Computed values

SrGe4O9 (space group C2) (on the lattice of CaGe4O9) was studied in r2SCAN meta-GGA, where its static dielectric constant equals 11.2.
WCo8 (space group I4/mmm) was studied in DFT (PBEsol), where its density of states within about 0.2 eV of the Fermi level equals 1.226 states/eV per atom, its spin polarisation near the Fermi level equals -53.47 %, its shear modulus (Hill average) equals 125.7 GPa, its Young's modulus (Hill average) equals 324.2 GPa, its elastic constant C11 equals 455.6 GPa and its elastic constant C12 equals 98.50 GPa.
thallium gallium disulfide (space group #140) was studied in HSE06 hybrid DFT, where its volume equals 25.9 Å³/atom.
InCu6Mg (space group #187) was studied in r2SCAN+rVV10, where its density of states within about 0.2 eV of the Fermi level equals 0.303 states/eV per atom.
Within EAM (force field), AgW2 (space group #69) is found to have a lowest optical phonon at the zone centre (negative if imaginary) of 54.22 cm⁻¹.
Zn3HgS3Te (space group #156) was studied in DFT (PBEsol) (remark: without LO-TO splitting), where its highest zone-center phonon frequency equals 321 cm-1.
IrPbNaH6 (space group #156) was studied in TM, where its formation energy equals -0.11 eV/atom.
TaCoSi (space group F-43m) was studied in AM05, where its volume equals 14.4 Å³/atom.
SnSi6C (space group #156) was studied in mBEEF, where its volume equals 19.0 Å³/atom.
Within optB88-vdW, YCo2Si2 (space group I4/mmm) is found to have a calculated band gap of 0.00 eV.
Within optB88-vdW, SnGeSi4 (space group #156) (remark: doubtful: the gap is so narrow that the bands may be inverted) is found to have a mean electron effective mass of 0.28 m_e.
Ga2In4P5As (space group #156) was studied in r2SCAN meta-GGA, where its formation energy equals -0.38 eV/atom.
Within DFT (PBEsol), Ru2WNbTa2 (space group #65) (+1.5% uniaxial strain along [001]) (remark: without LO-TO splitting) is found to have a highest zone-center phonon frequency of 240 cm-1.
HgPb3Se3Te (space group #160) was studied in MACE-MPA-0 (machine-learned potential) (remark: without LO-TO splitting), where its highest zone-center phonon frequency equals 149 cm-1.
Measurements on ZnMoO4 (P2/c) find an optical gap of 3.17 eV (at an unstated temperature, by optical absorption, on a powder of microcrystals). zinc molybdate (space group #88) (at 8 GPa) was studied in HSE06 hybrid DFT, where its calculated smallest direct gap equals 3.247 eV.
Within DD-r2SCANH, GaSeI (space group C2/m) is found to have a calculated band gap of 2.73 eV.
ScLuAsTe (space group #160) was studied in vdW-DF-C09, where its formation energy equals -1.39 eV/atom.
AgNi2Ir (space group #166) was studied in PET-OMat-S (machine-learned potential), where its shear modulus (Hill average) equals 79.17 GPa, its Young's modulus (Hill average) equals 207.0 GPa, its elastic constant C11 equals 336.1 GPa, its elastic constant C12 equals 132.1 GPa, its elastic constant C13 equals 102.4 GPa and its elastic constant C33 equals 279.6 GPa.
SnAg4 (space group #87) was studied in vdW-DF-cx, where its density of states within about 0.4 eV of the Fermi level equals 0.288 states/eV per atom.
Within LAK, ZrHfS3Te (space group #156) (+0.75% biaxial strain in the (0001) plane) is found to have a density of states within about 0.2 eV of the Fermi level of 0.182 states/eV per atom.
Within DFT (PBEsol), Sr3BaN4Cl2 (space group #1) is found to have a formation energy of -1.30 eV/atom.
In experiments on MgTe (wurtzite, P63mc) at ambient pressure, the density is 3.86 g/cm³ (calculated (X-ray) density). Within r2SCAN meta-GGA, magnesium telluride (space group #136) (at 1.5 GPa) is found to have a lattice constant a of 7.636 Å, a lattice constant c of 4.630 Å, a density of 3.737 g/cm³, a mean distance to the nearest neighbour of 2.744 Å, a shortest distance from Mg to its first shell of neighbours of 2.744 Å and a longest distance from Mg to its first shell of neighbours of 2.782 Å.
Experimentally, GaAl2N3 (alloy, P63mc) has a band gap of 4.87 eV (film, optical transmittance and reflectance). GaAl2N3 (space group I4/mmm) (-1.6% biaxial strain in the (001) plane) was studied in DFT (PBEsol), where its calculated smallest direct gap equals 3.623 eV.
ZnSrC2N4 (space group #63) was studied in LAK (remark: doubtful: it includes the strain energy of another functional's geometry), where its formation energy equals -0.69 eV/atom.
Within HSE06 hybrid DFT, AlGa5PAs5 (space group #156) is found to have a calculated band gap of 1.48 eV.
lead metaniobate (space group #12) was studied in HSE06 hybrid DFT, where its calculated band gap equals 3.71 eV.
Al3InAsSb3 (space group #38) was studied in DFT-LDA (remark: doubtful: the gap is so narrow that the bands may be inverted), where its mean electron effective mass equals 0.04 m_e.
Sr5BaS2Se4 (space group #8) was studied in r2SCAN meta-GGA (remark: doubtful), where its mean electron effective mass equals 0.41 m_e.
Within MACE-MPA-0+D3(BJ) (machine-learned potential), Zn3Ca2S4Se (space group #119) (remark: without LO-TO splitting) is found to have a highest zone-center phonon frequency of 333 cm-1.
Within DFT (PBEsol), Sn3Ag8Ge (space group #1) is found to have a mean distance from Ge to its 12 nearest neighbours of 2.963 Å.
Cs2Sb2OTe3 (space group #1) was studied in DFT (PBEsol), where its bulk modulus equals 12 GPa.
Within DFT (PBEsol), NbAg2Cu (space group P4/mmm) is found to have a calculated band gap of 0.00 eV.